We ran SevenNet-l3i5 (machine-learned potential) on BaTi2HfO6 in R32 and found that its enthalpy of formation is -2.87 eV per atom.
We ran MACE-MPA-0 (machine-learned potential) on HfAu4S4 in I-42m and found that its enthalpy of formation is -0.30 eV per atom.
We ran MACE-MPA-0 (machine-learned potential) on In3Y2N5 in R-3m and found that its enthalpy of formation is -0.53 eV per atom.
When TiNiGeV in Pmn21 is calculated with PBEsol, the enthalpy of formation is -0.37 eV per atom.
When ZrMoC2 in P4/mmm is calculated with WC, the enthalpy of formation is -0.41 eV per atom.
We ran PBE on titanium(IV) carbide in P63/mmc (remark: doubtful: it includes the strain energy of another functional's geometry) and found that its enthalpy of formation is -0.31 eV per atom. In experiments on TiC (Fm-3m), the formation enthalpy is -184.6 kJ/mol.
When t-zirconium(IV) oxide is calculated with r2SCAN (remark: doubtful: it includes the strain energy of another functional's geometry), the enthalpy of formation is -3.76 eV per atom. When ZrO2 (monoclinic, P21/c) is measured, the formation enthalpy is -1094.8 kJ/mol (298 K).
When TaNiSi2 in Pmm2 is calculated with PBE (remark: doubtful: it includes the strain energy of another functional's geometry), the enthalpy of formation is -0.27 eV per atom.
We ran LDA on In3P2As in Pmm2 (remark: doubtful: it includes the strain energy of another functional's geometry) and found that its enthalpy of formation is -0.21 eV per atom.
When BiNbSi2 in P63mc is calculated with WC (remark: doubtful: it includes the strain energy of another functional's geometry), the enthalpy of formation is 0.69 eV per atom.
We ran MACE-MPA-0 (machine-learned potential) on Ge2Pb5C5 in P3m1 (remark: doubtful: it includes the strain energy of another functional's geometry) and found that its enthalpy of formation is 1.36 eV per atom.
We ran PBEsol on CrW2O9 in P-3m1 and found that its enthalpy of formation is -1.88 eV per atom.
When Ti8Ge7C in F-43m is calculated with PBEsol, the enthalpy of formation is 0.37 eV per atom.
We ran PBE+rVV10L on Sn4Cu in Ccce (remark: doubtful: it includes the strain energy of another functional's geometry) and found that its enthalpy of formation is -0.03 eV per atom.
We ran PET-OMat-S (machine-learned potential) on CaMn2SbBi in P3m1 and found that its enthalpy of formation is -0.08 eV per atom.
When AlGaO3 in R3m is calculated with rSCAN, the enthalpy of formation is -2.65 eV per atom.
We ran r2SCAN on ordered Si0.5Ge0.5 in P63/mmc and found that its enthalpy of formation is 0.46 eV per atom.
We ran MACE-MPA-0 (machine-learned potential) on Pt2Ni2SiGe3 in Pm and found that its enthalpy of formation is -0.45 eV per atom.
When GeBiSbSe4 in I-4m2 is calculated with PW91, the enthalpy of formation is -0.21 eV per atom.
When VW3Se4Te4 in P3m1 is calculated with PW91 (remark: doubtful: it includes the strain energy of another functional's geometry), the enthalpy of formation is -0.35 eV per atom.
When Hf3SnS8 in P-3m1 is calculated with rev-vdW-DF2 (remark: doubtful: it includes the strain energy of another functional's geometry), the enthalpy of formation is -1.47 eV per atom.
When barium aluminum niobate in Fm-3m is calculated with RPBE, the enthalpy of formation is -2.87 eV per atom.
When Ga3Te2S in P-3m1 (17% unlike-species pairs, P3m1 ordering) is calculated with r2SCAN, the enthalpy of formation is -0.25 eV per atom.
We ran PBEsol+D3(BJ) on ordered In0.5Ga0.5Se in R3m and found that its enthalpy of formation is -0.46 eV per atom.
When SrZrO2Se in P4/mmm is calculated with LDA, the enthalpy of formation is -2.78 eV per atom.
When TaAl in P-6m2 is calculated with AM05, the enthalpy of formation is -0.18 eV per atom. When TaAl (phase not stated) is measured, the formation enthalpy is -19.2 kcal/mol, or -0.416 eV/atom (298 K).
When Zn2Pb2S3Se in P3m1 is calculated with LDA (remark: doubtful: it includes the strain energy of another functional's geometry), the enthalpy of formation is -0.50 eV per atom.
When Sn5CaBa4O15 in P4/mmm is calculated with MACE-MPA-0 (machine-learned potential), the enthalpy of formation is -2.31 eV per atom.
When NbTaCN in Pmm2 is calculated with PET-OMat-S (machine-learned potential), the enthalpy of formation is -0.75 eV per atom.
We ran MACE-MPA-0 (machine-learned potential) on orthorhombic platinum monosilicide and found that its enthalpy of formation is -0.69 eV per atom. When it is measured, the formation enthalpy is -120 kJ/mol (298.15 K).
When Co6AgNi in P-6m2 is calculated with PBEsol, the enthalpy of formation is 0.18 eV per atom.
We ran PBE on RhFe2YGe2 in Cmmm and found that its enthalpy of formation is -0.48 eV per atom.